{"formula": "Ni", "sg": "Im-3m", "xc": "PET-OMat-S (machine-learned potential)", "elastic constant C11 [GPa]": 155.7, "elastic constant C12 [GPa]": 221.9, "elastic constant C44 [GPa]": 156.6}
{"formula": "ordered W0.5Mo0.5O3", "sg": "Amm2, orthorhombic", "xc": "HSE06", "calculated smallest direct gap [eV]": 1.918}
{"formula": "TiW5", "sg": "Cmmm, orthorhombic", "case": "(010) face, film thickness 20.2 Å", "xc": "PBEsol", "density of states within about 0.2 eV of the Fermi level [states/eV per atom]": 0.589}
{"formula": "ordered Sn0.375Ge0.625", "sg": "P-43m, cubic", "xc": "PBE", "density of states within about 0.4 eV of the Fermi level [states/eV per atom]": 0.087, "energy of mixing from Ge and Sn in the Fd-3m structure [meV/atom]": 39.54}
{"formula": "PbFe2ZrO6", "sg": "R3, rhombohedral", "case": "substitutional calcium on the lead site (Ca_Pb), 1/4 substitution", "xc": "PBE", "substitution energy [eV]": -4.37}
{"formula": "ordered Hf3TaTe0.5S0.5Se7", "case": "two-dimensional crystal", "xc": "revPBE", "remark": "doubtful", "density of states within about 0.4 eV of the Fermi level [states/eV per atom]": 0.309}
{"formula": "C", "sg": "R-3m, rhombohedral", "case": "two-dimensional crystal, 4-layer slab", "xc": "r2SCAN+rVV10", "cleavage energy [J/m²]": 0.40}
{"formula": "CuPt-ordered InGaP2", "sg": "R3m", "case": "(11-20) surface, 4.0 Å film", "xc": "PBEsol+D3(BJ)", "ionization potential [eV]": 5.54}
{"formula": "Na2AlGaF8", "sg": "Amm2", "xc": "r²SCAN", "mean distance from Ga to its 6 nearest neighbours [Å]": 1.881}
{"formula": "Au3In", "case": "(100) film, about 7 Å thick, with Li for the outermost Au", "xc": "PBE", "work function [eV]": 3.49}
{"formula": "ScAl2In3N6", "sg": "C2/m", "case": "(010) surface, 4.7 Å film", "xc": "PBEsol", "calculated band gap [eV]": 0.00}
{"formula": "GeO2", "sg": "I4_1/amd, tetragonal", "case": "neutral vacant oxygen site (Va_O), Ge-rich environment, 30 atoms per supercell", "xc": "PBE", "defect formation energy [eV]": 1.73}
{"formula": "Ga2Sc2P3N", "sg": "I4/mmm", "xc": "MACE-MPA-0 (machine-learned potential)", "volume [Å³ per atom]": 16.5}
{"formula": "4H-SnS2", "xc": "HSE06@PBE", "calculated band gap [eV]": 1.87, "experiment": "band gap = 2.22 eV (4-layer polytype, optical absorption)"}
{"formula": "WSiC2", "sg": "P6_3mc, hexagonal", "case": "(11-20) face, film thickness 6.2 Å", "xc": "PBE", "surface energy [J/m²]": 1.94}
{"formula": "Si3C", "sg": "P-1, triclinic", "case": "substitutional arsenic on the carbon site (As_C), 1/8 substitution", "xc": "PBE", "density of states within about 0.4 eV of the Fermi level [states/eV per atom]": 0.163}
{"formula": "Na3BiO4", "sg": "P2/c, monoclinic", "case": "substitutional lithium on the sodium site (Li_Na) (site 3 of 3), 1/12 substitution", "xc": "PET-OMat-S (machine-learned potential)", "substitution energy [eV]": -0.27}
{"formula": "GaAlPN", "sg": "Pmm2, orthorhombic", "case": "neutral gallium on the phosphorus site (Ga_P), supercell of 32 atoms", "xc": "RPBE", "density of states within about 0.4 eV of the Fermi level [states/eV per atom]": 0.153}
{"formula": "MgCu2 Laves phase", "case": "neutral magnesium on the copper site (Mg_Cu), supercell of 24 atoms", "xc": "r²SCAN", "density of states within about 0.4 eV of the Fermi level [states/eV per atom]": 0.368}
{"formula": "KCu3S2", "sg": "C2/m, monoclinic", "case": "(100) face, film thickness 19.8 Å", "xc": "PBEsol", "surface energy [J/m²]": 0.53}
{"formula": "beta-Si3N4", "case": "(0001) face, film thickness 4.4 Å", "xc": "PBEsol", "ionization potential [eV]": 5.90}
{"formula": "molybdomenite (PbSeO3)", "case": "two-dimensional crystal, 1L", "xc": "LDA", "calculated band gap [eV]": 3.50, "experiment": "bulk PbSeO3 (P21/m): band gap = 3.17 eV"}
{"formula": "ordered NiGe0.5Si0.5", "sg": "Pmc2_1, orthorhombic", "xc": "optB86b-vdW", "density of states within about 0.2 eV of the Fermi level [states/eV per atom]": 0.276}
{"formula": "SiGe", "sg": "R-3m", "case": "(11-20) surface, 3.9 Å film, hydrogen-capped", "xc": "HSE06@PBE", "ionization potential [eV]": 5.39}